Calculated properties

When Pd3B2 (R-3c) is calculated with PET-OMAD-S (machine-learned potential), the Hill-averaged shear modulus G$_H$ is 66.99 GPa, the Hill-averaged Young's modulus is 181.9 GPa, the elastic stiffness constant C$_{11}$ is 294.4 GPa, the elastic stiffness constant C$_{12}$ is 138.3 GPa, the elastic stiffness constant C$_{13}$ is 198.0 GPa and the elastic stiffness constant C$_{33}$ is 260.7 GPa.

We ran GGA-PBEsol on GaAlO3 (P21/m) and found that its theoretical band gap is 3.41 eV. As measured, GaAlO3 (alloy, R-3c) has a band gap of 6.45 eV (film, XPS energy-loss onset).

We ran MS0 on C1 V2 (#164) (+1.8% shear, axes [0001] and [1$\bar{1}$00]) and found that its density of states within about 0.2 eV of the Fermi energy is 0.413 states/eV per atom, its average Fermi velocity is 2.276 10⁵ m/s, its energy relative to the unstrained structure is 1.499 meV atom⁻¹ and its shearing stress is 2.294 GPa.

We ran r²SCAN on Mo1 N6 Nb2 Zr3 (#156) (remark: doubtful) and found that its phonon-limited basal-plane resistivity at 300 K is 116.6 μΩ cm, its e-ph resistivity at 300 K (I ∥ c) is 362.9 μΩ cm, its electron-phonon coupling constant λ is 1.279 and its electron mean free path λ (300 K) is 1.233 nm.

We ran HSE on Be3 Mg1 N6 P2 (#1) and found that its theoretical band gap is 6.25 eV.

We ran GGA-PBEsol on B2 Bi5 Ga3 (#119) and found that its B$_0$ is 53 GPa.

We ran HISS+SOC on Hg4 S3 Te1 (#31) and found that its electron effective mass is 0.06 m_e.

We ran HSE12 on Bi2 Cs2 Mg1 Sr1 (#115) and found that its V/N is 44.3 Å^3/atom.

When Ir1 P1 Sb1 (#14) (biaxially strained by +1.5% in the (001) plane) is calculated with DD-RSH-CAM+SOC, the theoretical direct gap E$_g$,dir is 1.086 eV.

When As3 Mg4 Rb1 (#123) is calculated with HSE03, the theoretical band gap is 1.55 eV.

When Lu1 O6 Sr2 W1 (#12) (+4.5% shear, axes [100] and [010]) is calculated with GGA-PBEsol, the theoretical band gap is 0.00 eV.

We ran HSE12 on Al1 Cu1 In1 Li1 Te4 (#82) and found that its polycrystalline shear wave velocity is 1.900 km s⁻¹ and its θ$_D$ from the mean sound velocity is 203.2 K.

We ran r²SCAN on lead monotelluride (PbTe) (#194) (biaxially strained by +1.2% in the (11$\bar{2}$0) plane) and found that its relative change in the (11$\bar{2}$0) interplanar spacing is -1.227 %.

When alpha-krypton(II) fluoride (#139) is calculated with LDA (VWN), the theoretical band gap is 3.25 eV.

We ran GGA-PBEsol on B1 C1 Cs1 (#187) and found that its elastic stiffness constant C$_{44}$ is 43.02 GPa, its polycrystalline longitudinal elastic wave velocity v$_l$ is 6.111 km s⁻¹, its polycrystalline shear wave velocity is 3.746 km s⁻¹ and its θ$_D$ from the mean sound velocity is 506.6 K.

When Ba1 O3 Zn2 (#71) is calculated with rigid-ion Morse (force field) (remark: doubtful: it relaxed to a cell whose proportions differ from the given one's by over 8%), the Hill-averaged shear modulus G$_H$ is 49.64 GPa, the Hill-averaged Young's modulus is 131.1 GPa, the VRH Poisson's ratio is 0.320, the polycrystalline longitudinal elastic wave velocity v$_l$ is 5.259 km s⁻¹, the polycrystalline shear wave velocity is 2.704 km s⁻¹ and the θ$_D$ from the mean sound velocity is 384.6 K.

We ran r²SCAN on Br2 Cl1 Cs4 F4 I1 (#38) and found that its highest Γ-point phonon frequency of the simulation cell is 337.4 cm^-1 and its mixing energy relative to Cs$_2$BrClF$_2$ and Cs$_2$BrIF$_2$ in the I4mm structure is 5.602 meV atom⁻¹.

When Al1 Nb2 (#140) is calculated with r²SCAN, the ρ$_0$ × λ (∥ c) is 10.32 10⁻¹⁶ Ω m².

When Cu1 F6 Ga1 Li2 (#12) is calculated with r2SCAN+D4, the electron effective mass is 0.83 m_e.

When Ag1 Y6 Zn1 (#139) is calculated with MACE-MPA-0 (machine-learned potential), the polycrystalline shear wave velocity is 2.111 km s⁻¹ and the θ$_D$ from the mean sound velocity is 229.8 K.

We ran r2SCAN+D3(BJ)-ATM on La1 O3 Y1 (#155) and found that its V/N is 15.9 Å^3/atom.

When NiAs-type scandium monotelluride (#194) is calculated with r²SCAN (remark: doubtful), the average Fermi velocity is 2.987 10⁵ m/s.

We ran r²SCAN on ScNbCr4 (F-43m) and found that its density of states within about 0.2 eV of the Fermi energy is 0.494 states/eV per atom.

When K1 S3 Sn1 (#2) is calculated with GGA-PBEsol, the relative permittivity ε$_r$ (electronic contribution, averaged over directions) is 5.489 and the polarization-averaged long-wavelength refractive index is 2.343.